| crystal | space group | system | method | remark | V/N [Å³ per atom] | expt. |
|---|---|---|---|---|---|---|
| tetragonal Ca1 Ge1 Rh1 Si2 | I4mm, no. 107 | - | HSEsol | - | 17.3 | - |
| monoclinic S1 Sb2 Se1 Te1 | P2$_1$/m, no. 11 | +1% biaxial strain in the (010) plane | MACE-MPA-0+D3(BJ) (machine-learned potential) | - | 28.1 | - |
| orthorhombic Ag1 P1 S1 | Pnma, no. 62 | - | PBEsol | - | 20.1 | - |
| monoclinic S1 Se1 Te2 Zr2 | Cm, no. 8 | - | rVV10 | doubtful: it relaxed to a cell whose proportions differ from the given one's by over 8% | 28.4 | - |
| SrBiAsO6 | P312 | - | PBEsol | - | 14.2 | - |
| orthorhombic Au8 Nb1 Ta1 | Cmmm, no. 65 | - | HISS | - | 17.4 | - |
| MnPd2Pt | P4/mmm | - | MACE-MPA-0 (machine-learned potential) | - | 15.3 | - |
| hexagonal Ba1 Si2 | P6/mmm, no. 191 | -3% biaxial strain in the (11-20) plane | M06-SX | - | 23.9 | unstrained Ba1 Si2 (P6/mmm): volume 26.87 Å³/atom (diffraction) |
| tetragonal Ca1 Ga4 Ti2 | I4/mmm, no. 139 | - | PBEsol | - | 17.3 | - |
| cubic perovskite CsHgF$_3$ | - | - | r²SCAN | - | 19.4 | volume 19.09 Å³/atom (diffraction) |
| rhombohedral F6 Na1 Rb2 Tl1 | R$\bar{3}$, no. 148 | - | TM | - | 16.8 | - |
| TiO2-II | Pbcn | -0.5% biaxial strain in the (001) plane | GFN1-xTB (tight binding) | - | 9.1 | unstrained TiO2 (P42/mnm): volume 10.41 Å³/atom (diffraction) |
| KLiZnSe2 | I-4m2 | - | r²SCAN | - | 23.2 | - |
| tetragonal In2 Ta1 Ti3 | P4/mmm, no. 123 | at 7.5 GPa | PBEsol | - | 17.1 | - |
| CaCd2ZnO4 | Imma | - | HSE06 | - | 12.4 | - |
| tetragonal Au1 Ca2 Sn1 | P4/mmm, no. 123 | - | r2SCAN+SOC | - | 25.6 | - |
| rhombohedral Al3 As2 In1 Sb2 | R3m, no. 160 | - | r²SCAN | - | 27.5 | - |
| tetragonal Al2 As1 P1 | P$\bar{4}$m2, no. 115 | - | GFN1-xTB (tight binding) | - | 21.4 | - |
| rhombohedral Pb5 S3 Se2 | R$\bar{3}$m, no. 166 | -1.5% uniaxial strain along [0001] | LDA | - | 26.0 | - |
| Ti4Co7Ni | P2/m | - | OFR2 | - | 11.8 | - |
| orthorhombic Al4 Cu2 Ir1 | Cmmm, no. 65 | - | HSE12s+SOC | - | 14.4 | - |
| Hf2Sn | Cmmm | -1% biaxial strain in the (100) plane | HSE06 | - | 21.4 | - |
| cubic Al1 N1 | Fm$\bar{3}$m, no. 225 | +1.6% uniaxial strain along [111] | r²SCAN | - | 8.3 | unstrained Al1 N1 (P63mc): volume 10.43 Å³/atom (diffraction) |
| trigonal Hf1 Mo1 S3 Te1 | P3m1, no. 156 | at 0.5 GPa | r2SCAN+D3(BJ) | - | 21.0 | - |